DFT (PBEsol) run on Ge2N4Sn (R3m) finished: calculated band gap = 0.73 eV
DFT (PBEsol) run on monoclinic ZrO2 (P21/c) finished: mean electron effective mass = 1.41 m_e
rVV10 run on Sr2HfZrO6 (Amm2) finished: mean electron effective mass = 0.59 m_e
B3LYP run on cubic perovskite HfO3Pb finished: calculated band gap = 4.01 eV; vs experiment: HfO3Pb (perovskite, Pbam): band gap = 3.4 eV (optical measurement)
DFT (r2SCAN) run on PdSi (F-43m) finished: volume = 19.8 Å³/atom; vs experiment: PdSi (Pnma): volume = 14.65 Å³/atom (diffraction)
DFT (PBEsol) run on Hf3O8W (Cmmm) (remark: doubtful) finished: density of states within about 0.4 eV of the Fermi level = 0.516 states/eV per atom
DFT (PBEsol) run on CrF5Sc (Immm) finished: volume = 14.2 Å³/atom
HSEsol run on Cl6Cs2Pt (Fm-3m), under uniaxial strain of +1.5% in the [001] direction, other dimensions fixed finished: calculated smallest direct gap = 3.430 eV; vs experiment: unstrained Cl6Cs2Pt (Fm-3m): optical gap = 2.16 eV (powder)
PET-MAD-S 1.6 (machine-learned potential) run on GaN4ScY2 (P2/m) finished: formation energy = -1.51 eV/atom
PBE0 run on ordered Mg0.5Cd0.5Cl2, 2D sheet finished: electron affinity = 2.72 eV
DFT (PBE) run on cubic O3PbTi (Pm-3m) finished: lowest optical phonon at the zone centre (negative if imaginary) = -179.1 cm⁻¹, mean electronic relative permittivity = 8.366; vs experiment: O3PbTi (P4mm): electronic permittivity = 7 (300 K)
DFT (LDA) run on Cd3S2Se (I-4m2) finished: shear modulus (Hill average) = 17.59 GPa, Young's modulus (Hill average) = 48.18 GPa, elastic constant C11 = 91.40 GPa, elastic constant C12 = 38.83 GPa, elastic constant C13 = 54.68 GPa